DFT results

## trigonal ordered CdS0.5Te0.5 in P3m1
PBEsol results
remark: doubtful
G_VRH: 13.57 GPa
isotropic Young's modulus in the Voigt–Reuss–Hill (VRH) scheme: 37.24 GPa
elastic constant C11: 66.84 GPa
elastic constant C12: 41.36 GPa
elastic constant C13: 35.01 GPa
elastic constant C33: 79.87 GPa

## tetragonal ordered In0.5Ga0.5P in P-4m2, using the InGaAs2 cell parameters
PET-OMat-S (machine-learned potential) results
G_VRH: 33.13 GPa
isotropic Young's modulus in the Voigt–Reuss–Hill (VRH) scheme: 74.65 GPa
elastic constant C11: 81.19 GPa
elastic constant C12: 1.70 GPa
elastic constant C13: 16.31 GPa
elastic constant C33: 68.80 GPa

## MoWO5 in Cmmm
PET-OMAD-S (machine-learned potential) results
G_VRH: 55.56 GPa
isotropic Young's modulus in the Voigt–Reuss–Hill (VRH) scheme: 148.0 GPa
max. Γ phonon freq. (computed cell): 956.0 cm^-1
E − E(I4mm ordering): 35.63 meV per atom

## Li2HfTeO6 in R3
MACE-MPA-0+D3(BJ) (machine-learned potential) results
G_VRH: 90.76 GPa
isotropic Young's modulus in the Voigt–Reuss–Hill (VRH) scheme: 220.2 GPa
elastic constant C11: 232.3 GPa
elastic constant C12: 43.43 GPa
elastic constant C13: 91.55 GPa
elastic constant C33: 240.4 GPa

## tetragonal Bi2OTe2 in P4/nmm
PBE+D3(BJ) results
G_VRH: 17.18 GPa
isotropic Young's modulus in the Voigt–Reuss–Hill (VRH) scheme: 46.72 GPa
elastic constant C11: 98.25 GPa
elastic constant C12: 52.95 GPa
elastic constant C13: 37.63 GPa

## trigonal In3AlGa2As6 in P31m
PET-OMAD-S (machine-learned potential) results
G_VRH: 29.35 GPa
isotropic Young's modulus in the Voigt–Reuss–Hill (VRH) scheme: 75.57 GPa
elastic constant C11: 99.57 GPa
elastic constant C12: 44.26 GPa
elastic constant C13: 31.23 GPa
elastic constant C33: 121.1 GPa

## trigonal Ti2TaMoCo8 in P3m1
EAM (force field) results
G_VRH: 60.39 GPa
isotropic Young's modulus in the Voigt–Reuss–Hill (VRH) scheme: 161.9 GPa
elastic constant C11: 266.2 GPa
elastic constant C12: 127.5 GPa
elastic constant C13: 118.2 GPa
elastic constant C33: 267.0 GPa

## HfTa2NbN4 in Cmmm
PET-MAD-S 1.6 (machine-learned potential) results
G_VRH: 89.87 GPa
isotropic Young's modulus in the Voigt–Reuss–Hill (VRH) scheme: 241.8 GPa
Poisson's ratio from the Hill-averaged bulk and shear moduli: 0.345
polycrystalline P-wave velocity: 5.383 km/s
S-wave velocity of the polycrystalline material: 2.617 km/s
Debye temperature from elastic constants: 394.8 K

## tetragonal BaPbHf2O6 in P4/mmm
MACE-MPA-0 (machine-learned potential) results
G_VRH: 90.05 GPa
isotropic Young's modulus in the Voigt–Reuss–Hill (VRH) scheme: 229.2 GPa
elastic constant C11: 308.9 GPa
elastic constant C12: 101.7 GPa
elastic constant C13: 96.03 GPa
elastic constant C33: 309.0 GPa

## trigonal ordered InP0.5Sb0.5 in P3m1
MACE-MPA-0 (machine-learned potential) results
G_VRH: 19.69 GPa
isotropic Young's modulus in the Voigt–Reuss–Hill (VRH) scheme: 52.19 GPa
elastic constant C11: 75.09 GPa
elastic constant C12: 41.07 GPa
elastic constant C13: 29.90 GPa
elastic constant C33: 95.82 GPa

## rock salt potassium bromide in Fm-3m
r2SCAN results
G_VRH: 8.65 GPa
isotropic Young's modulus in the Voigt–Reuss–Hill (VRH) scheme: 22.01 GPa
elastic constant C11: 39.14 GPa
elastic constant C12: 4.57 GPa
elastic constant C44: 5.23 GPa
observed: shear modulus = 7.86 GPa (NaCl structure, polycrystal, 298 K, Voigt-Reuss-Hill average of single-crystal constants, from single-crystal elastic constants), Young's modulus = 27 GPa, C11 = 35 GPa (single crystal, 298 K, adiabatic), C12 = 5.8 GPa (NaCl type, single crystal, 298 K, adiabatic), C44 = 5 GPa (NaCl type, single crystal)

## rock salt cesium hydride in Fm-3m
r2SCAN results
G_VRH: 6.66 GPa
isotropic Young's modulus in the Voigt–Reuss–Hill (VRH) scheme: 16.32 GPa
elastic constant C11: 24.90 GPa
elastic constant C12: 2.42 GPa
elastic constant C44: 4.62 GPa

## orthorhombic Ag5NiSn2 in Pmmn
PET-OMat-S (machine-learned potential) results
G_VRH: 11.98 GPa
isotropic Young's modulus in the Voigt–Reuss–Hill (VRH) scheme: 34.23 GPa

## trigonal SnGe2S3 in P3m1
LDA results
G_VRH: 31.66 GPa
isotropic Young's modulus in the Voigt–Reuss–Hill (VRH) scheme: 79.51 GPa
elastic constant C11: 118.3 GPa
elastic constant C12: 28.88 GPa
elastic constant C13: 38.22 GPa

## BaSrTi2O6 in Fm-3m
PBEsol results
G_VRH: 117.4 GPa
isotropic Young's modulus in the Voigt–Reuss–Hill (VRH) scheme: 290.2 GPa
elastic constant C11: 333.4 GPa
elastic constant C12: 108.0 GPa
elastic constant C44: 120.7 GPa

## InGa2Sb3 in I-4m2
PET-OMat-S (machine-learned potential) results
G_VRH: 22.51 GPa
isotropic Young's modulus in the Voigt–Reuss–Hill (VRH) scheme: 56.86 GPa
elastic constant C11: 72.81 GPa
elastic constant C12: 15.87 GPa
elastic constant C13: 30.64 GPa
elastic constant C33: 60.30 GPa

## WZ gallium arsenide
PBEsol results
G_VRH: 42.31 GPa
isotropic Young's modulus in the Voigt–Reuss–Hill (VRH) scheme: 105.5 GPa
elastic constant C11: 132.0 GPa
elastic constant C12: 45.45 GPa
elastic constant C13: 29.33 GPa
observed: GaAs (F-43m): shear modulus = 47 GPa (polycrystal, 298 K), Young's modulus = 116 GPa

## Janus SnSSe in P3m1
r2SCAN+D3(BJ) results
G_VRH: 21.49 GPa
isotropic Young's modulus in the Voigt–Reuss–Hill (VRH) scheme: 53.31 GPa
elastic constant C11: 124.1 GPa
elastic constant C12: 33.53 GPa
elastic constant C13: 11.75 GPa

## ZnSiO3 in R32
SevenNet-0 (machine-learned potential) results
G_VRH: 67.40 GPa
isotropic Young's modulus in the Voigt–Reuss–Hill (VRH) scheme: 181.1 GPa
elastic constant C11: 306.0 GPa
elastic constant C12: 202.3 GPa
elastic constant C13: 92.10 GPa
elastic constant C33: 355.9 GPa

## rhombohedral NaInF4 in R-3m
PET-MAD-S 1.6 (machine-learned potential) results
G_VRH: 28.62 GPa
isotropic Young's modulus in the Voigt–Reuss–Hill (VRH) scheme: 75.46 GPa
elastic constant C11: 125.0 GPa
elastic constant C12: 70.92 GPa
elastic constant C13: 40.67 GPa
elastic constant C33: 89.03 GPa

## tetragonal La2FeAlO6 in P4/mmm
SevenNet-0 (machine-learned potential) results
G_VRH: 92.02 GPa
isotropic Young's modulus in the Voigt–Reuss–Hill (VRH) scheme: 235.3 GPa
elastic constant C11: 299.1 GPa
elastic constant C12: 110.0 GPa
elastic constant C13: 118.3 GPa
elastic constant C33: 304.9 GPa

## rhombohedral YIn2GaO6 in R3
PBE results
G_VRH: 57.87 GPa
isotropic Young's modulus in the Voigt–Reuss–Hill (VRH) scheme: 153.5 GPa
elastic constant C11: 259.1 GPa
elastic constant C12: 137.8 GPa
elastic constant C13: 90.35 GPa

## monoclinic Sc2In3AlN6 in Pm
SevenNet-l3i5 (machine-learned potential) results
G_VRH: 77.82 GPa
isotropic Young's modulus in the Voigt–Reuss–Hill (VRH) scheme: 203.8 GPa
Poisson's ratio from the Hill-averaged bulk and shear moduli: 0.309
polycrystalline P-wave velocity: 6.663 km/s
S-wave velocity of the polycrystalline material: 3.502 km/s
Debye temperature from elastic constants: 510.8 K

## trigonal Ga3PAs2 in P3m1
GFN1-xTB (tight binding) results
G_VRH: 31.59 GPa
isotropic Young's modulus in the Voigt–Reuss–Hill (VRH) scheme: 80.76 GPa
elastic constant C11: 108.0 GPa
elastic constant C12: 41.13 GPa
elastic constant C13: 33.63 GPa
elastic constant C33: 113.4 GPa

## Sc4GaN5 in R3m
PET-MAD-S 1.6+D3(BJ) (machine-learned potential) results
G_VRH: 50.07 GPa
isotropic Young's modulus in the Voigt–Reuss–Hill (VRH) scheme: 134.9 GPa
elastic constant C11: 236.2 GPa
elastic constant C12: 107.2 GPa
elastic constant C13: 93.84 GPa
elastic constant C33: 264.6 GPa

## rhombohedral Al7N4P3 in R3m
PET-MAD-S 1.6 (machine-learned potential) results
G_VRH: 67.34 GPa
isotropic Young's modulus in the Voigt–Reuss–Hill (VRH) scheme: 172.6 GPa
elastic constant C11: 212.6 GPa
elastic constant C12: 65.56 GPa
elastic constant C13: 85.31 GPa
elastic constant C33: 309.6 GPa

## Pd in Fm-3m
PET-MAD-S 1.6 (machine-learned potential) results
G_VRH: 39.28 GPa
isotropic Young's modulus in the Voigt–Reuss–Hill (VRH) scheme: 109.6 GPa
elastic constant C11: 199.1 GPa
elastic constant C12: 161.7 GPa
elastic constant C44: 64.26 GPa
observed: shear modulus = 50 GPa (fcc, 298 K, annealed), Young's modulus = 117 GPa (99.5% purity), C11 = 234.1 GPa (fcc, 0 K), C12 = 176 GPa (single crystal, 300 K), C44 = 71.7 GPa (fcc, 298 K)

## tetragonal NaLiTe in P4/nmm
PBE results
G_VRH: 14.31 GPa
isotropic Young's modulus in the Voigt–Reuss–Hill (VRH) scheme: 35.73 GPa
elastic constant C11: 50.07 GPa
elastic constant C12: 6.02 GPa
elastic constant C13: 15.22 GPa

## wurtzite mercury telluride, wurtzite input cell
Stillinger-Weber (force field) results
G_VRH: 14.44 GPa
isotropic Young's modulus in the Voigt–Reuss–Hill (VRH) scheme: 38.89 GPa
elastic constant C11: 62.67 GPa
elastic constant C12: 33.65 GPa
elastic constant C13: 30.61 GPa
elastic constant C33: 65.71 GPa
observed: HgTe (F-43m): shear modulus = 14.7 GPa, Young's modulus = 39.4 GPa (290 K, Hill average from single-crystal stiffnesses)

## GeSiC2 in I-42d
PBE results
G_VRH: 166.2 GPa
isotropic Young's modulus in the Voigt–Reuss–Hill (VRH) scheme: 386.7 GPa
elastic constant C11: 346.3 GPa
elastic constant C12: 113.5 GPa
elastic constant C13: 114.0 GPa

## purple gold (AuAl2)
PET-MAD-S 1.6 (machine-learned potential) results
G_VRH: 38.60 GPa
isotropic Young's modulus in the Voigt–Reuss–Hill (VRH) scheme: 102.8 GPa
elastic constant C11: 134.7 GPa
elastic constant C12: 84.99 GPa
elastic constant C44: 51.88 GPa
Poisson's ratio from the Hill-averaged bulk and shear moduli: 0.331

## InGaGe in P63/mmc
PET-OMat-S (machine-learned potential) results
remark: doubtful: it relaxed to a cell whose proportions differ from the given one's by over 8%
G_VRH: 9.74 GPa
isotropic Young's modulus in the Voigt–Reuss–Hill (VRH) scheme: 26.86 GPa
elastic constant C11: 67.40 GPa
elastic constant C12: 46.72 GPa
elastic constant C13: 28.84 GPa
elastic constant C33: 32.32 GPa